First-principles data

krypton in P63/mmc
functional: GW (G₀W₀@r²SCAN)
theoretical minimum direct band gap: 11.68 eV
experiment: Kr (Fm-3m): band gap = 11.6 eV (exciton series limit in absorption and reflection)

BeMg2Se2Te in P3m1
functional: GGA-PBEsol
remark: without LO-TO splitting
highest phonon wavenumber at q = 0 (without LO–TO splitting): 507 cm^-1

Sc2Ni2O7 in Fd-3m
functional: GGA-PBEsol
E_form: -2.1 eV per atom

NiAgCu2 in P2/m
functional: EAM (force field)
GH: 22.71 GPa
aggregate Young's modulus Y (VRH): 63.90 GPa
Hill-averaged Poisson ratio: 0.407
aggregate compressional wave velocity VP: 3.977 km s⁻¹
aggregate shear-wave velocity VS: 1.576 km s⁻¹
Debye temperature from elastic wave velocities: 224.2 K